formula  symmetry  theory  remark  E_form [eV atom⁻¹]  expt.
LaNiCu2  R-3m  mBEEF  -  -0.17  -
SrAl2O4  P21  GGA-PBEsol  -  -3.09  formation enthalpy = -2325 kJ/mol (298 K, Barin's thermochemical tables)
VSrO2  R-3m  RPA@r2SCAN  not the ground state  -2.39  -
GaAlTe2  P-6m2  vdW-DF2  -  -0.47  -
Ag5Co  Cmmm  PET-OMat-S (machine-learned potential)  not the ground state  0.22  -
PtPbSbO6  P312  optB88-vdW  -  -1.23  -
InGa3PBi3  P3m1  r2SCAN+SOC  -  0.01  -
Cs2Na2SeIBr  I4mm  rSCAN  doubtful: it includes the strain energy of another functional's geometry  -1.55  -
MoNb  Pm-3m  GGA-PBEsol  -  -0.13  -
ZrNa2Br6  Fm-3m  GGA-PBEsol  -  -1.53  -
Zn2Cd3Te5  R3m  GGA-PBEsol  -  -0.37  -
SnGeSe3  R-3  DFT-LDA  -  -0.15  -
LuNaCs2Cl6 double perovskite  Fm-3m  PET-MAD-S 1.6+D3(BJ) (machine-learned potential)  -  -2.53  formation enthalpy = -2390 kJ/mol (ideal cryolite (elpasolite), cubic, single crystal, 298 K, solution calorimetry with thermochemical cycle)
CsI3  R-3m  GGA-PBEsol  -  -1.04  CsI3 (orthorhombic, Pnma): formation enthalpy = -361 kJ/mol
InLiNa4O4  C2  GAM  doubtful: it includes the strain energy of another functional's geometry  -1.17  -
Al2ZnZr  P4/mmm  HSE06 hybrid DFT  -  -0.53  -
PbAgO2  P4/mmm  HSE06 hybrid DFT  -  -0.31  -
Mg7S5SeTe  R3m  GGA-PBEsol  -  -1.33  -
GaSc3O  Pmmm  MS2  -  -1.50  -
GaAl2Co2Ir  I4/mmm  GGA-PBEsol  -  -0.58  -
K2B2ZrO6  R-3m  HSE06 hybrid DFT  -  -2.76  -
Sn2HgMgAsP3  P1  r2SCAN meta-GGA  -  -0.22  -
TiZn  P4/nmm  LAK  doubtful: it includes the strain energy of another functional's geometry  -0.14  -
WTl6O12  R-3  SCAN+rVV10  -  -1.13  -
LaYO3  P21/m  r2SCAN meta-GGA  -  -3.81  -
TaCsOBr3Cl  P1  GGA-PBEsol  -  -1.77  -
Al2In4P3Sb3  P3m1  DFT-LDA  doubtful: it includes the strain energy of another functional's geometry  -0.15  -
Mo2NbHfC4  Cmmm  PET-MAD-S 1.6 (machine-learned potential)  -  -0.40  -
Al6PtNiRh4  I4/mmm  GGA-PBEsol  -  -0.98  -
CsRbSbF5  Amm2  BEEF-vdW  doubtful: it includes the strain energy of another functional's geometry  -2.76  -
HfTi2GeO8  P2/m  MACE-MPA-0 (machine-learned potential)  -  -2.94  -
Ba3CaAu  Pm-3m  vdW-DF-cx  -  -0.12  -